Simulation summary

With PET-OMat-S (machine-learned potential), we obtain for 1T-palladium diselenide (+1.5% [0001]/[1-100] shear strain) a strain-induced change in total energy of 0.048 meV atom⁻¹ and a shear stress of 0.120 GPa.
Calculations on HfTiCN in P2/m with PET-OMat-S (machine-learned potential) yield a minimum optical phonon frequency ω_min at the Γ point (imaginary modes negative) of 113.7 cm⁻¹.
Calculations on B4 magnesium selenide (under biaxial strain of -4.5% in the (10-10) plane, other dimensions fixed) with PBEsol yield a strain-induced change in total energy of 36.63 meV atom⁻¹ and an average in-plane stress (σ_xx + σ_yy)/2 (tensile > 0) of -5.392 GPa.
With LDA (VWN), we obtain for F6 Pd1 Tl2 in Fm-3m (-2.25% [110] uniaxial strain) a calculated E_g of 1.53 eV.
Experiment gives InAs (wurtzite, P63mc) a band gap of 0.44 eV (nanostructure, 300 K, polarized photocurrent spectroscopy). Calculations on wurtzite indium(III) arsenide with r2SCAN+D4 yield a calculated E_g of 0.19 eV.
Calculations on MgTeO4 in I-4 with PBEsol yield a ⟨ε_∞⟩ of 2.307, a direction-averaged n(0) of 1.519 and a signed birefringence (n_ε − n_ω) of 0.013.
Calculations on Bi1 Ca4 I1 S2 in I4/mmm with vdW-DF-cx yield an average volume per atom of 28.0 Å3/atom.
With r2SCAN-L, we obtain for MoAu2 in Fd-3m a formation energy from the elements of 0.74 eV atom⁻¹.
Calculations on P1 S2 in C2/m with MACE-MPA-0+D3(BJ) (machine-learned potential) yield an average volume per atom of 21.3 Å3/atom.
Calculations on Nb2 W1 in I4/mmm with LDA yield a DOS within ~0.2 eV of E_F of 0.893 states/eV per atom and a mean magnitude of the group velocity on the Fermi surface of 5.634 10⁵ m/s.
Calculations on Ag2 Al1 Y1 in Fm-3m with optB88-vdW yield a DOS within ~0.2 eV of E_F of 0.387 states/eV per atom and a mean magnitude of the group velocity on the Fermi surface of 6.616 10⁵ m/s.
With PBE0+SOC, we obtain for stannite Cu2HgSiTe4 (+1.6% [100] uniaxial strain) a calculated E_g of 1.20 eV.
Calculations on Al3 Cu2 Ti3 in P3m1 with PET-OMat-S (machine-learned potential) yield a K_0 of 98 GPa.
Calculations on Ga3 Mg5 Sr2 in Amm2 with HSE12s yield a calculated E_g of 0.00 eV.
Calculations on Na2 Pd1 Se2 in Cmc21 with r2SCAN+D3(BJ) yield a calculated E_g of 0.91 eV.
With HSE06, we obtain for pyrochlore Sc2Si2O7 in Fd-3m (at 8 GPa) a minimum optical phonon frequency ω_min at the Γ point (imaginary modes negative) of 61.51 cm⁻¹.